{"compound": "Sr3Al2O6", "space_group": "I4/mmm", "measured": "Sr3Al2O6 (Pa-3): band gap 6.3 eV", "method": "HISS", "calculated direct band gap [eV]": 4.585}
{"compound": "HfSnSi2O8", "space_group": "I-4m2", "method": "r2SCAN", "lattice parameter a [Å]": 6.538, "lattice parameter c [Å]": 6.006, "D_calc [g cm⁻³]": 6.226, "mean NN distance [Å]": 1.705}
{"compound": "BSeF", "space_group": "P3m1", "method": "HSE06+D3(BJ)", "remark": "doubtful", "conduction-band effective mass [mₑ]": 0.38}
{"compound": "Mg2HfGe3O10", "space_group": "Cm", "method": "PBEsol", "aggregate compressional wave velocity VP [km s⁻¹]": 6.849, "transverse wave speed cT in a polycrystalline solid [km s⁻¹]": 3.616, "θD from elastic constants [K]": 535.2}
{"compound": "BaSb2Al2O7", "space_group": "R32", "system": "+2.4% uniaxial strain along [11-20]", "method": "r2SCAN", "elastic strain energy [meV per atom]": 2.987, "σ (uniaxial, tension positive) [GPa]": 2.382}
{"compound": "ScAg3As2O8", "space_group": "C2/m", "system": "+1% uniaxial strain along [010]", "method": "PBEsol", "remark": "without LO-TO splitting", "top zone-centre optical mode [cm-1]": 817}
{"compound": "AgIrS2", "space_group": "R-3m", "method": "vdW-DF3-opt1", "remark": "doubtful: the gap is so narrow that the bands may be inverted", "hole eff. mass (directional harmonic avg.) [mₑ]": 0.642}
{"compound": "LaHgHfAs3", "space_group": "P21/m", "method": "TM", "DOS within ~0.4 eV of EF [states/eV per atom]": 0.259}
{"compound": "TiNH", "space_group": "F-43m", "method": "PBEsol", "remark": "without LO-TO splitting", "top zone-centre optical mode [cm-1]": 1098}
{"compound": "MoTe2", "space_group": "P-6m2", "measured": "MoTe2 (P63/mmc): smallest direct gap 1.03 eV (room-temperature photoluminescence)", "method": "RS-DDH", "calculated direct band gap [eV]": 1.417}
{"compound": "Hf4GaAlN2", "space_group": "P-6m2", "method": "PET-MAD-S 1.6 (machine-learned potential)", "Voigt–Reuss–Hill shear modulus [GPa]": 113.2, "Young's modulus E in the Hill approximation [GPa]": 270.7, "elastic stiffness c11 [GPa]": 286.3, "elastic stiffness c12 [GPa]": 63.83, "elastic stiffness c13 [GPa]": 88.78, "elastic stiffness c33 [GPa]": 281.2}
{"compound": "LuZr3N4", "space_group": "Pm-3m", "method": "r2SCAN", "D_calc [g cm⁻³]": 8.510, "mean NN distance [Å]": 2.309, "lattice parameter a [Å]": 4.618, "average distance from the Lu site to its 6 nearest neighbors [Å]": 2.309}
{"compound": "LaTi2Ga2", "space_group": "I4/mmm", "method": "PET-OMat-S (machine-learned potential)", "remark": "without LO-TO splitting", "top zone-centre optical mode [cm-1]": 223}
{"compound": "Pb2Mg2STe2Se", "space_group": "Amm2", "method": "HSE06", "formation energy per atom [eV per atom]": -0.8}
{"compound": "FeSi", "space_group": "Pm-3m", "system": "+1% biaxial strain in the (111) plane", "method": "HSE06", "DOS within ~0.2 eV of EF [states/eV per atom]": 0.048, "elastic strain energy [meV per atom]": 2.241, "average in-plane stress (tensile positive) [GPa]": 3.561}
{"compound": "Gd3RbK2S6", "space_group": "C2/m", "method": "HSE06", "magnetization M [μB/atom]": 1.8}
{"compound": "rock-salt HfN", "space_group": "Fm-3m", "system": "+1.6% uniaxial strain along [111]", "measured": "HfN (Fm-3m): plasma energy 7.3 eV (film, 295 K, Drude-Lorentz fit to published optical spectra), plasma energy 8.09 eV (film, 295 K, Drude-Lorentz fit to published optical spectra)", "method": "r²SCAN+SOC", "DOS within ~0.2 eV of EF [states/eV per atom]": 0.292, "average vF [10⁵ m/s]": 10.95, "polarization-averaged intraband plasma energy [eV]": 9.115, "unscreened plasma energy in the basal plane [eV]": 9.117, "intraband plasma frequency ωp (E ∥ c) [eV]": 9.111, "direction-averaged resistivity scaling figure of merit (ρ0λ) [10⁻¹⁶ Ω m²]": 6.827}
{"compound": "LaAgO", "space_group": "P4/nmm", "method": "HISS", "remark": "without LO-TO splitting", "top zone-centre optical mode [cm-1]": 453}
{"compound": "beta-Co2As2O7", "method": "PBEsol", "remark": "doubtful: it relaxed to a cell whose proportions differ from the given one's by over 8%", "largest atomic spin magnetic moment [μ_B]": 2.528, "Voigt–Reuss–Hill shear modulus [GPa]": 36.86, "Young's modulus E in the Hill approximation [GPa]": 101.7, "νH": 0.379, "aggregate compressional wave velocity VP [km s⁻¹]": 6.198, "transverse wave speed cT in a polycrystalline solid [km s⁻¹]": 2.736}
{"compound": "Hf2CoN", "space_group": "Cmcm", "system": "-0.8% uniaxial strain along [010]", "method": "PBEsol+DMFT", "calculated VBM–CBM gap [eV]": 0.0}
{"compound": "Cs2SI3ClBr2", "space_group": "Fmm2", "method": "r2SCAN", "remark": "doubtful", "mean electronic dielectric constant ε∞": 4.869, "static refractive index n(0) averaged over directions": 2.207}
{"compound": "Ba3SrAsSe2I", "space_group": "Pm", "method": "WC", "remark": "doubtful: it includes the strain energy of another functional's geometry", "formation energy per atom [eV per atom]": -1.7}
{"compound": "InAl2As3", "space_group": "Imm2", "system": "-2.4% biaxial strain in the (001) plane", "method": "r2SCAN", "lattice parameter a [Å]": 4.008, "cell length b [Å]": 12.03, "lattice parameter c [Å]": 5.955, "D_calc [g cm⁻³]": 4.553, "mean NN distance [Å]": 2.461, "minimum first-shell distance around As [Å]": 2.429}
{"compound": "pyrite-type SiN2", "system": "+0.5% uniaxial strain along [110]", "method": "HSE06+BSE", "refractive index n at 589 nm with electron-hole interaction": 2.349}